Computed values

formula, space group, case, theory, result, observed
Na4BaSb2, "R-3m, no. 166", -, B3PW91, calculated lowest direct bandgap 1.685 eV, -
SrAuSb, "P-6m2, no. 187", +1.6% uniaxial strain parallel to [11-20], BEEF-vdW, volume 29.9 A^3/atom, unstrained SrAuSb (P63/mmc): volume 27.40 Å³/atom (diffraction)